Simulation summary

TM predicts that Be3 S2 Se2 Zn1 (R3m, #160) (-4.5% biaxial strain in the (0001) plane, other dimensions held) has an elastic strain energy of 46.40 meV atom⁻¹ and an average in-plane stress (σxx + σyy)/2 (tensile > 0) of -10.83 GPa. HSE06 predicts that In1 Nb1 O4 (P21212, #18) has a calculated electronic band gap of 3.76 eV. r2SCAN+D4 gives Ba2CN2Br2 (C2/m) (-0.5% biaxial strain in the (001) plane) (remark: without LO-TO splitting) a highest-frequency Γ mode without LO–TO splitting of 2007 1/cm. HSE06 gives CuHg2GaTeS3 (P1) a calculated electronic band gap of 0.86 eV. PBEsol predicts that ordered In0.6Al0.4P0.4Sb0.6 (R3m, #160) (on the lattice of Ga3Al2P2Sb3) has an average DOS within approximately ±0.2 eV of the Fermi level of 0.118 states/eV per atom. evGW@r2SCAN gives Br3 Si1 (R-3, #148) a calculated electronic band gap of 7.68 eV. MACE-MPA-0 (machine-learned potential) gives CuAgSn2N2O2 (Pm) (remark: without LO-TO splitting) a highest-frequency Γ mode without LO–TO splitting of 712 1/cm. TM gives C2 Mo3 N2 Zr1 (Pmmm, #47) (on the lattice of ZrNb3C2N2) an average DOS within approximately ±0.2 eV of the Fermi level of 0.687 states/eV per atom. M08-SO gives ordered HgS0.4Se0.4Te0.2 (Imm2, #44) a calculated smallest direct gap of 0.893 eV. LDA predicts that Fe2 O9 Pb1 Sr3 (P-3m1, #164) has an average DOS within approximately ±0.4 eV of the Fermi level of 0.334 states/eV per atom, a spin polarisation in the vicinity of the Fermi level of -41.39 % and a highest spin moment of any atom of 2.536 μ_B. HSE06 gives As1 In4 N1 P2 (R3m, #160) (at 4 GPa) an average DOS within approximately ±0.2 eV of the Fermi level of 0.041 states/eV per atom. LDA gives Mo3Cu2Al3 (P3m1) (on the lattice of Ta3Cu2Al3) an average DOS within approximately ±0.2 eV of the Fermi level of 0.713 states/eV per atom. r2SCAN gives ordered K0.5Li0.5GaS2 (I-4, #82) a minimum optical phonon frequency ω_min at the Γ point (imaginary modes negative) of 87.62 1/cm, a one-third of the trace of the high-frequency dielectric tensor of 4.439, an isotropically averaged refractive index n(λ → ∞) of 2.107 and a refractive index difference ne − no of -0.053. MACE-MPA-0 (machine-learned potential) gives Mg1 Nb2 O6 (C2/m, #12) a ΔHf of -2.77 eV/atom. Experimentally, Mg1 Nb2 O6 (Pbcn) has a formation enthalpy of -2576 kJ/mol (powder, DSC heat of reaction of MgO with Nb2O5). SCAN gives MoPt2 (I4/mmm) (remark: doubtful: the average over energy may be far from the value at the Fermi level itself, and can even change the other way) an average DOS within approximately ±0.2 eV of the Fermi level of 0.560 states/eV per atom. PBE0 gives Li1 Pt1 Ti1 Tl1 (F-43m, #216) a calculated electronic band gap of 1.82 eV. PBEsol predicts that As1 Ga5 In1 P5 (P3m1, #156) (remark: without LO-TO splitting) has a highest-frequency Γ mode without LO–TO splitting of 380 1/cm. r2SCAN+rVV10 predicts that Ni1 Pt1 Sr1 (Imma, #74) has an average DOS within approximately ±0.4 eV of the Fermi level of 0.653 states/eV per atom. r2SCAN+SOC predicts that N4 Nb3 Zr3 (R32, #155) has a ΔHf of -1.38 eV/atom. HSE06 predicts that Al1 Ba2 Nb1 O6 (Pmmm, #47) (on the lattice of Pb2AlNbO6) has a mean NN distance of 2.096 angstrom and a mean Ba-site bond distance (CN = 11) of 2.779 angstrom. LAK predicts that C1 Ge1 Pb2 (P63mc, #186) has a ΔHf of 1.02 eV/atom. PBEsol gives FrCsBaSrF6 (F-43m) a highest zone-center phonon frequency of the computed cell of 431.4 1/cm. MACE-MPA-0 (machine-learned potential) gives Au1 Hf1 Pt1 Zn1 (F-43m, #216) (remark: without LO-TO splitting) a highest-frequency Γ mode without LO–TO splitting of 126 1/cm. PBEsol gives ordered Ba0.5Sr0.5LuSe3 (Cm, #8) an average electron effective mass of 1.05 m₀.